{"formula": "SnSi₄O₉", "sg": "C2", "xc": "DFT-PBEsol", "remark": "without LO-TO splitting", "top optical phonon [cm-1]": 1067}
{"formula": "HfIn₂Br₂I₄", "sg": "C2/m", "case": "-1.5% biaxial strain in the (100) plane", "xc": "DFT-HSE06", "longest distance from Hf to its first shell of neighbours [Å]": 2.848, "strain normal to the (100) plane [%]": 1.504}
{"formula": "MnSi2", "sg": "Fm-3m", "xc": "DFT (LDA)", "net moment [μB/atom]": 0.00}
{"formula": "C₁₀H₆Se₂", "sg": "P-1", "case": "on the lattice of C10H6S2", "xc": "r2SCAN+D3(BJ)", "computed band gap [eV]": 2.32}
{"formula": "Co₂MoTi₃Si₃", "sg": "Amm2", "case": "-2% biaxial strain in the (001) plane", "xc": "DFT-r2SCAN", "volume [Å³/atom]": 13.1}
{"formula": "Cd₆SSeTe₄", "sg": "Cm", "xc": "vdW-DF2", "volume [Å³/atom]": 37.1}
{"formula": "BiPu₄As₃", "sg": "Pm-3m", "xc": "DFT-PBEsol", "net moment [μB/atom]": 2.49}
{"formula": "SnBa", "sg": "P6₃/mmc", "xc": "PET-OMat-S (machine-learned potential)", "volume [Å³/atom]": 44.5, "measured": "SnBa (Cmcm): volume = 38.53 Å³/atom (diffraction)"}
{"formula": "Sc2AlInS6", "sg": "Cm", "xc": "HSE06+D3(BJ)", "remark": "doubtful: the cells may differ in a second way, such as a distortion that only some of them made, so their differences needn't come from the stated change", "computed band gap [eV]": 2.07}
{"formula": "Hg₂Sr₂As₃", "sg": "C2/m", "xc": "SevenNet-l3i5 (machine-learned potential)", "lowest optical phonon at the zone centre (negative if imaginary) [cm⁻¹]": 26.39}
{"formula": "Pt2Mo-type VNi2", "sg": "Immm", "case": "+1.5% shear strain between [010] and [100]", "xc": "WC", "density of states within about 0.2 eV of the Fermi level [states/eV per atom]": 0.853, "mean Fermi velocity [10⁵ m/s]": 3.485, "energy relative to the unstrained cell [meV/atom]": 1.179, "shear stress [GPa]": 2.260}
{"formula": "NaTaO₃ (sodium tantalum oxide)", "sg": "Fd-3m", "xc": "DFT-r2SCAN", "mean electron mass [m_e]": 0.60}
{"formula": "Pb₂ZnCdCs₄", "sg": "C2/m", "xc": "revTPSS", "computed band gap [eV]": 0.35}
{"formula": "ZnCd₂MgTe₄", "sg": "P3m1", "xc": "PET-OMAD-S (machine-learned potential)", "volume [Å³/atom]": 32.4}
{"formula": "KAlO2", "sg": "P63/mmc", "xc": "QSGW", "computed band gap [eV]": 8.45}
{"formula": "AgSnBi2Te4", "sg": "P2/m", "case": "at 2 GPa", "xc": "DFT-r2SCAN", "lattice constant a [Å]": 7.587, "lattice constant b [Å]": 4.405, "lattice constant c [Å]": 7.623, "density [g/cm³]": 7.973, "mean distance to the nearest neighbour [Å]": 3.063, "shortest distance from Bi to its first shell of neighbours [Å]": 3.126}
{"formula": "Cd7MgS7Se", "sg": "R3m", "xc": "DFT-HSE06", "computed band gap [eV]": 2.24}
{"formula": "AgAcTeO₆", "sg": "P312", "xc": "SevenNet-l3i5 (machine-learned potential)", "lowest optical phonon at the zone centre (negative if imaginary) [cm⁻¹]": 91.35}
{"formula": "InPt₂U", "sg": "I4/mmm", "case": "+3% biaxial strain in the (001) plane, other dimensions held", "xc": "DFT-PBEsol", "density of states within about 0.4 eV of the Fermi level [states/eV per atom]": 1.748, "largest spin moment on one atom [μB]": 1.611, "energy relative to the unstrained cell [meV/atom]": 34.88, "mean in-plane stress, positive in tension [GPa]": 8.920}
{"formula": "AlMo₂Ti₃", "sg": "P4/mmm", "case": "at 4 GPa", "xc": "r2SCAN+SOC", "volume [Å³/atom]": 15.6}
{"formula": "Ga₂MgS₂Se₂", "sg": "P1", "xc": "DFT-PBEsol", "energy of formation [eV/atom]": -0.84}
{"formula": "Hg₅S₂Se₂Te", "sg": "C2/m", "xc": "DFT-r2SCAN", "energy of formation [eV/atom]": -0.10}
{"formula": "Al₅W₂Ti", "sg": "P4/mmm", "case": "+0.5% uniaxial strain along [110]", "xc": "EAM (force field)", "volume [Å³/atom]": 17.1}
{"formula": "SeO₂Cl₂", "sg": "Fdd2", "case": "at 4 GPa", "xc": "TASK", "computed band gap [eV]": 3.19}
{"formula": "RhN2", "sg": "Pnnm", "case": "+1.6% uniaxial strain along [010], other dimensions held", "xc": "PET-OMat-S (machine-learned potential)", "energy relative to the unstrained cell [meV/atom]": 4.340, "uniaxial stress, positive in tension [GPa]": 8.893}
{"formula": "CsNaMnCl4Br2", "sg": "I-4m2", "xc": "DFT-PBEsol", "remark": "doubtful", "hole mass (harmonic mean over directions) [m_e]": 1.201}
{"formula": "GeBi₂Te₄", "sg": "R-3m", "case": "-2.4% uniaxial strain along [11-20]", "xc": "rVV10", "volume [Å³/atom]": 33.6, "measured": "unstrained GeBi2Te4 (R-3m): volume = 29.61 Å³/atom (diffraction)"}
{"formula": "ZnPbTe₂", "sg": "C2/m", "xc": "DFT (LDA)", "remark": "doubtful: it includes the strain energy of another functional's geometry", "energy of formation [eV/atom]": -0.14}
{"formula": "Mg₃AuRh₄", "sg": "I4₁/amd", "xc": "BEEF-vdW", "density of states within about 0.4 eV of the Fermi level [states/eV per atom]": 0.867}
{"formula": "C₁₈H₄F₄N₄S₄", "sg": "P-1", "case": "at 2 GPa", "xc": "r2SCAN+SOC", "hole mass (harmonic mean over directions) [m_e]": 0.659}
{"formula": "PdCu15", "sg": "P-6m2", "xc": "EAM (force field)", "bulk modulus [GPa]": 136}
{"formula": "ZnIrF6", "sg": "P-31c", "xc": "HISS", "volume [Å³/atom]": 12.7}